crystal	symmetry	case	measured	functional	result
As1 Au2 Rb1 S4	#23	phosphorus at the arsenic position (P_As), sublattice concentration 1/4	-	HSE06	calculated largest Eg near the Fermi energy 2.353 eV; calculated energy separation between the highest filled and lowest empty states 2.353 eV
ordered Mg₀.₅Zn₀.₅Sc₂O₄	#160	neutral oxygen vacancy defect (Vac_O) (next to 3 Sc and 1 Zn), calculated in a cell of 28 atoms	-	LDA	calculated largest Eg near the Fermi energy 1.523 eV; calculated energy separation between the highest filled and lowest empty states 1.523 eV
rutile NiF₂	#136	-	band gap 9.0 eV, ordered moment 2 μB (rutile, for Ni)	HSE06	calculated largest Eg near the Fermi energy 5.978 eV; calculated energy separation between the highest filled and lowest empty states 5.978 eV; max. atomic spin moment ms 1.793 μB
ilmenite-type CdSnO₃	-	-	band gap 3.07 eV (ilmenite)	AM05	calculated largest Eg near the Fermi energy 1.185 eV; calculated energy separation between the highest filled and lowest empty states 1.185 eV
Ba3Ti2PbO9	P-3m1	-	-	PBEsol	calculated largest Eg near the Fermi energy 2.069 eV; calculated energy separation between the highest filled and lowest empty states 2.069 eV
tetragonal SiS2	I-42d	Ga substituting for Si, 1 in 8	-	DD-r2SCANH	calculated largest Eg near the Fermi energy 4.204 eV; calculated energy separation between the highest filled and lowest empty states 0.427 eV; max. atomic spin moment ms 0.106 μB
3R-MoS₂	-	rhodium at the molybdenum position (Rh_Mo), with 7.69% rhodium	-	HSE06+D3(BJ)	calculated largest Eg near the Fermi energy 0.841 eV; calculated energy separation between the highest filled and lowest empty states 0.841 eV; net spin magnetisation per cell 3 μB; max. atomic spin moment ms 0.552 μB
Ge3 Si4	#119	-	-	HSE06	calculated largest Eg near the Fermi energy 1.028 eV; calculated energy separation between the highest filled and lowest empty states 1.028 eV
chalcopyrite CuGaS₂	-	-	band gap 2.5 eV (10 K, free-exciton photoluminescence)	HSE06	calculated largest Eg near the Fermi energy 2.185 eV; calculated energy separation between the highest filled and lowest empty states 2.185 eV
ZnAl₂O₄ spinel	#227	nickel at the aluminum position (Ni_Al), sublattice concentration 1/16	-	HSE06	calculated largest Eg near the Fermi energy 2.442 eV; calculated energy separation between the highest filled and lowest empty states 1.214 eV; net spin magnetisation per cell 1 μB; max. atomic spin moment ms 0.980 μB
Hg3Zn4S7	I-4m2	-	-	LDA	calculated largest Eg near the Fermi energy 0.664 eV; calculated energy separation between the highest filled and lowest empty states 0.664 eV
Ag3 As1 S4	#121	tin at the arsenic position (Sn_As), sublattice concentration 1/5	-	HSE06	calculated largest Eg near the Fermi energy 1.519 eV; calculated energy separation between the highest filled and lowest empty states 0.000 eV
K2NaGaI4	P2/m	neutral Na-on-K antisite (site 1 of 2), 32-atom cell	-	HSE06	calculated largest Eg near the Fermi energy 3.737 eV; calculated energy separation between the highest filled and lowest empty states 3.737 eV
Cl2 I1 Na1	#166	neutral sodium vacancy defect (Vac_Na), calculated in a cell of 28 atoms	-	HSE06	calculated largest Eg near the Fermi energy 2.598 eV; calculated energy separation between the highest filled and lowest empty states 0.000 eV
ordered Sc₀.₂In₀.₄Al₀.₄N	#8	-	-	LDA	calculated largest Eg near the Fermi energy 1.919 eV; calculated energy separation between the highest filled and lowest empty states 1.919 eV
Ag3 Na1 Se4 Ti1	#215	chlorine at the selenium position (Cl_Se), sublattice concentration 1/16	-	PBEsol	calculated largest Eg near the Fermi energy 1.031 eV; calculated energy separation between the highest filled and lowest empty states 0.000 eV